DFT results

formula & space group & case & method & remark & V/N [Å³ per atom] & experimental value \\
\hline
ZrAuGa & P-6m2 & - & r2SCAN+SOC & - & 18 & - \\
Rb2LiTlI4 & P2/m & - & r2SCAN meta-GGA & - & 43 & - \\
ordered Ba$_{0.5}$Ca$_{0.5}$ & No. 166 & - & DFT-LDA & - & 45 & - \\
CoSi & No. 71 & - & MACE-MPA-0 (machine-learned potential) & - & 11 & - \\
Cu$_{2}$Pt$_{3}$ & No. 166 & at 8 GPa & MACE-MPA-0 (machine-learned potential) & - & 14 & - \\
wurtzite BeS & P63mc & -1% biaxial strain in the (0001) plane & r2SCAN meta-GGA & - & 14 & - \\
AlN & No. 136 & (110) biaxial strain, ε = -2% & PET-MAD-S 1.6+D3(BJ) (machine-learned potential) & - & 10 & unstrained AlN (P63mc): volume = 10.43 Å³/atom (diffraction) \\
ordered CdI$_{1.5}$Cl$_{1.5}$ & No. 5 & (001) biaxial strain, ε = +3% & PET-OMAD-S (machine-learned potential) & doubtful: it relaxed to a cell whose proportions differ from the given one's by over 8% & 42 & - \\
AsCsZn & No. 194 & - & DFT-LDA & - & 29 & - \\
AlAs$_{3}$Ga$_{3}$N & No. 6 & - & r2SCAN meta-GGA & - & 19 & - \\
spinel CdAl2O4 & Fd-3m & - & DFT (PBEsol) & - & 11 & - \\
Cu2ZnSnSeTe3 & Cm & +2% biaxial strain in the (001) plane & DFT (PBEsol) & - & 27 & - \\
CaPd$_{5}$ & No. 191 & - & DFT-LDA & - & 17 & volume = 16.15 Å³/atom (diffraction) \\
Bi$_{3}$Ga$_{3}$Se$_{5}$Te & No. 8 & - & r2SCAN meta-GGA & - & 27 & - \\
AlN$_{5}$Sc$_{3}$Y & No. 107 & - & r2SCAN meta-GGA & - & 12 & - \\
HfNi$_{6}$Sc$_{3}$Zr$_{2}$ & No. 12 & - & PET-MAD-S 1.6 (machine-learned potential) & - & 16 & - \\
BaCdGaPd & No. 160 & uniaxial strain ∥ [0001]: -2% & PET-OMAD-S (machine-learned potential) & - & 25 & - \\
CdCuY & No. 107 & - & DFT-LDA & - & 19 & - \\
GaLiPtZr & No. 216 & - & MS-B86bl & - & 16 & - \\
InS$_{2}$Sc & No. 166 & - & r2SCAN0 & - & 23 & - \\
Hg2AtBr3 & Cm & - & PET-MAD-S 1.6+D3(BJ) (machine-learned potential) & - & 35 & - \\
As$_{2}$SSe$_{2}$ & No. 166 & (0001) biaxial strain, ε = -3% & r2SCAN+D3(BJ) & - & 21 & - \\
K2NaAg3Sb2 & R-3m & - & r2SCAN-L & - & 30 & - \\
HfMoN$_{6}$Ti$_{4}$ & No. 123 & - & r2SCAN meta-GGA & - & 10 & - \\